Computed values

Within optB88-vdW, intermetallic NbNiPt in C2/c (remark: doubtful: it includes the strain energy of another functional's geometry) is found to have a formation energy of -0.50 eV per atom.

Within GGA-PBEsol, intermetallic V7W in I4/mmm is found to have a lowest optical phonon at the zone centre (negative if imaginary) of 136.1 cm⁻¹.

Within r²SCAN, Ba2CaB2O6 in C2/m is found to have a volume of 13.8 Å³ per atom. Experimentally, Ba2CaB2O6 (C2/m) has a volume of 13.76 Å³/atom (diffraction).

Within r²SCAN, intermetallic VCu3 in Fm-3m is found to have a lowest optical phonon at the zone centre (negative if imaginary) of 182.0 cm⁻¹.